Calculated properties

Q: What does PBE give for SnCSi2O8 [Imm2]?
A: The calculated lowest direct bandgap is 2.523 eV.

Q: What does HSE06 give for Zr2N2S [P63/mmc]?
A: The calculated lowest direct bandgap is 2.649 eV.

Task: estimate the LDA result for PtCs2Br3F3 [Fmm2].
Answer: calculated lowest direct bandgap 1.503 eV

Task: estimate the GW (G0W0 from PBE) result for BC2N [P222_1] (-1% uniaxial strain along [001]).
Answer: calculated lowest direct bandgap 3.441 eV

Q: What does BLYP give for ordered Sc0.4In0.4Ga0.2N [R3m] (+1.5% biaxial strain in the (0001) plane, other dimensions held)?
A: The calculated lowest direct bandgap is 1.095 eV.

Task: estimate the HSE06 result for SnLi2F6 [P-31m].
Answer: calculated lowest direct bandgap 7.373 eV

Q: What does r²SCAN give for ScNbP2Cl2 [Pm] (on the lattice of ScNbP2Br2)?
A: The calculated lowest direct bandgap is 1.121 eV.

Task: estimate the PBE+D3(BJ) result for a sheet of TlGaSSe.
Answer: calculated lowest direct bandgap 0.405 eV

Task: estimate the PBEsol result for ferroelectric orthorhombic ZrO2 (-1.2% uniaxial strain along [100]).
Answer: calculated lowest direct bandgap 3.983 eV
Experimentally, unstrained ZrO2 (monoclinic, P21/c) has a smallest direct gap of 5.3 eV (electron energy loss spectroscopy).

Q: What does mBJ give for BaSr2Ti3O9 [P-3m1]?
A: The calculated lowest direct bandgap is 2.966 eV.

Task: estimate the HSE06@PBE result for HfGe3O8 [Cmmm] (-3.6% biaxial strain in the (001) plane, other dimensions held).
Answer: calculated lowest direct bandgap 4.588 eV

Q: What does LDA give for Cu6Hg3As4S12 [R3] (+3% uniaxial strain along [0001], other dimensions held)?
A: The calculated lowest direct bandgap is 0.202 eV.

Q: What does r2SCAN+D3(BJ) give for Mo2S3Te [P3m1] (-4.5% biaxial strain in the (0001) plane)?
A: The calculated lowest direct bandgap is 1.113 eV.

Task: estimate the HSE06@PBE result for wurtzite AlN [P63mc].
Answer: calculated lowest direct bandgap 5.726 eV
As measured, AlN (P63mc) has a band gap of 6.0 eV (direct).

Task: estimate the PBE result for HfGeSi2O8 [I-4m2].
Answer: calculated lowest direct bandgap 1.309 eV

Q: What does GW (G0W0 from PBE) give for LiF [Fm-3m] (+0.5% biaxial strain in the (001) plane)?
A: The calculated lowest direct bandgap is 13.26 eV.
When unstrained LiF (Fm-3m) is measured, the band gap is 14.4 eV.